{"compound": "MgZn3O4", "space_group": "P3m1", "system": "+1% biaxial strain in the (0001) plane", "method": "DFT-PBEsol", "calculated lowest direct bandgap [eV]": 1.111, "measured": "Mg0.25Zn0.75O (alloy, wurtzite, P63mc): band gap 3.8 eV (film, 300 K, optical absorption)"}
{"compound": "GeSSe", "system": "sheet", "method": "hybrid DFT (HSE06)", "remark": "doubtful: the step to a band edge, which was taken from another method's bands, may not hold here", "calculated lowest direct bandgap [eV]": 1.429}
{"compound": "InAl5P2As4", "space_group": "#25", "system": "+2.4% (010) biaxial strain", "method": "HSE06@PBE", "calculated lowest direct bandgap [eV]": 1.951}
{"compound": "molybdenum disulphide", "system": "two-dimensional crystal", "method": "hybrid DFT (HSE06)", "calculated lowest direct bandgap [eV]": 2.389}
{"compound": "hafnium tetrachloride", "space_group": "#13", "system": "+1% [001] uniaxial strain, lateral dimensions fixed", "method": "HSE06@PBE", "calculated lowest direct bandgap [eV]": 5.423}
{"compound": "YScAl2N4", "space_group": "P2/m", "method": "GW (G₀W₀@PBE)", "calculated lowest direct bandgap [eV]": 1.537}
{"compound": "Lu4Ti3O12", "space_group": "#148", "system": "16 GPa", "method": "DFT (LDA)", "calculated lowest direct bandgap [eV]": 2.673}
{"compound": "sodium peroxide", "space_group": "#189", "method": "HSE06@PBE", "calculated lowest direct bandgap [eV]": 4.212}
{"compound": "Sc2YN3", "space_group": "#71", "method": "hybrid DFT (HSE06)", "calculated lowest direct bandgap [eV]": 1.621}
{"compound": "diamond (carbon)", "system": "+2.4% (001) biaxial strain", "method": "GW (G₀W₀@PBE)", "calculated lowest direct bandgap [eV]": 6.713, "measured": "unstrained C (diamond, Fd-3m): smallest direct gap 7.2 eV (298 K)"}
{"compound": "ordered Li2CdSi0.5Ge0.5O4", "space_group": "#6", "method": "HSE06@PBE", "calculated lowest direct bandgap [eV]": 4.626}
{"compound": "Ga2AlN3", "space_group": "#36", "system": "(001) biaxial strain, ε_∥ = -2.4%, ε_⊥ = 0", "method": "DFT (LDA)", "calculated lowest direct bandgap [eV]": 2.872, "measured": "Ga2AlN3 (alloy, P63mc): band gap 4.09 eV (film, photoluminescence peak)"}
{"compound": "magnesium oxide", "system": "-2.4% [111] uniaxial strain, lateral dimensions fixed", "method": "PBE+D3(BJ)", "calculated lowest direct bandgap [eV]": 5.248, "measured": "unstrained MgO (Fm-3m): band gap 7.7 eV (approximate)"}
{"compound": "Li2TaSbO6", "space_group": "#146", "system": "+1.5% [0001]/[11-20] shear strain", "method": "HSE06@PBE", "calculated lowest direct bandgap [eV]": 5.314}
{"compound": "Ba2BiVO6", "space_group": "#87", "method": "DFT-PBE", "calculated lowest direct bandgap [eV]": 1.001}
{"compound": "ordered W0.5Mo0.5S0.75Te1.25", "space_group": "#6", "method": "DFT (LDA)", "calculated lowest direct bandgap [eV]": 0.892}
{"compound": "AlBiO3", "space_group": "#148", "system": "+1.2% (0001) biaxial strain", "method": "r2SCAN+D4", "calculated lowest direct bandgap [eV]": 3.746}
{"compound": "orthorhombic barium iodide", "space_group": "#62", "system": "uniaxially strained by +2.25% along [100]", "method": "r2SCAN+D3(BJ)", "calculated lowest direct bandgap [eV]": 3.881}
{"compound": "ordered Cd0.5Hg0.5Se0.25Te0.75", "space_group": "#8", "system": "+3.38% [100]/[010] shear strain", "method": "DFT-PBE", "remark": "doubtful: the gap is so narrow that the bands may be crossed or inverted", "calculated lowest direct bandgap [eV]": 0.038}
{"compound": "calcium titanate", "space_group": "#148", "method": "HSEsol", "calculated lowest direct bandgap [eV]": 5.395, "measured": "CaTiO3 (orthorhombic perovskite, Pnma): smallest direct gap 3.5 eV (Gamma-Gamma, approximate)"}
{"compound": "HfSnGe2O8", "space_group": "I-4", "method": "DFT-PBE", "calculated lowest direct bandgap [eV]": 2.514}
{"compound": "Sb4Ga2Se6Te3", "system": "two-dimensional crystal", "method": "DFT-PBEsol", "calculated lowest direct bandgap [eV]": 0.526}
{"compound": "HfMoO5", "space_group": "C2/m", "system": "-2.4% uniaxial strain along [100]", "method": "vdW-DF-cx", "calculated lowest direct bandgap [eV]": 2.031}
{"compound": "InTe", "space_group": "P-6m2", "method": "DFT (LDA)", "remark": "doubtful: the gap is so narrow that the bands may be crossed or inverted", "calculated lowest direct bandgap [eV]": 0.130, "measured": "InTe (I4/mcm): band gap 0.22 eV (polycrystal, optical absorption)"}
{"compound": "selenium", "space_group": "#152", "method": "HSE06+D3(BJ)", "calculated lowest direct bandgap [eV]": 1.160, "measured": "smallest direct gap 1.95 eV (at an unstated temperature)"}
{"compound": "Pb6S5Se", "space_group": "#164", "method": "DFT-PBEsol", "calculated lowest direct bandgap [eV]": 0.191}
{"compound": "Hf2TiS3Se3", "system": "two-dimensional crystal", "method": "WC", "calculated lowest direct bandgap [eV]": 0.700}
{"compound": "HgGeI4", "system": "two-dimensional crystal", "method": "WC", "calculated lowest direct bandgap [eV]": 1.429}
{"compound": "gallium phosphide", "space_group": "#166", "method": "GW (G₀W₀@PBE)", "calculated lowest direct bandgap [eV]": 1.767, "measured": "GaP (F-43m): smallest direct gap 2.74 eV (gap at the Γ point)"}
{"compound": "ordered GaSe0.25S0.75", "space_group": "#156", "system": "(0001) biaxial strain, ε_∥ = -2.4%, ε_⊥ = 0", "method": "PBE0@PBE", "calculated lowest direct bandgap [eV]": 3.523}
{"compound": "ordered Ge0.5Si0.5O2", "space_group": "#65", "system": "uniaxially strained by +2.4% along [100]", "method": "GW (G₀W₀@PBE)", "calculated lowest direct bandgap [eV]": 4.910}
{"compound": "indium(I) iodide", "space_group": "#194", "method": "PBE0", "calculated lowest direct bandgap [eV]": 3.383}